Computed values

| crystal | space group | experimental value | functional | volume [Å³/atom] |
|---|---|---|---|---|
| IrSiSr | P4/nmm, no. 129 | - | r²SCAN | 25 |
| Bi2Hf2PdRu | I-42d, no. 122 | - | PBEsol | 22 |
| β-ruthenium tetraphosphide | - | volume 15.44 Å³/atom (diffraction) | PBEsol | 15 |
| Ba3PdO4 | I4/mmm | - | PBEsol | 18 |
| Hf2RuTa | P4/mmm, no. 123 | - | r²SCAN | 18 |
| Co3Pt5 | P4/mmm | - | MEAM (force field) | 14 |
| Co3Pt2Rh | P-3m1, no. 164 | - | r²SCAN | 13 |
| BrClO2Os | Fmm2, no. 42 | - | r²SCAN+D3(BJ) | 20 |